DFT results

| compound | space group | method | remark | result | experiment |
|---|---|---|---|---|---|
| monoclinic divanadium trioxide | - | r2SCAN+U | the magnetic order is undecided | largest local moment 1.46 Bohr magnetons; magnetic polarization J 0.00 T | ordered moment 1.2 μB (for V, neutron diffraction) |
| Mn$_{15}$Ca$_8$NaSb$_{16}$ | Cm, #8 | r2SCAN+rVV10 | - | largest local moment 4.29 Bohr magnetons; magnetic polarization J 0.06 T; Fermi-level spin polarization magnitude 3 %; energy of the lowest non-ferromagnetic order relative to the ferromagnetic state -206 meV per magnetic atom | - |
| Mn$_{12}$Ge$_5$ | C2/m, #12 | r²SCAN | - | largest local moment 3.72 Bohr magnetons; magnetic polarization J 0.00 T; Fermi-level spin polarization magnitude 0.00 %; energy of the lowest non-ferromagnetic order relative to the ferromagnetic state -82 meV per magnetic atom | - |
| AgMn$_8$La$_{18}$Sb$_{36}$ | C2, #5 | r²SCAN | the magnetic order is undecided | largest local moment 4.08 Bohr magnetons; magnetic polarization J 0.22 T; Fermi-level spin polarization magnitude 54 %; energy of the lowest non-ferromagnetic order relative to the ferromagnetic state 2 meV per magnetic atom | - |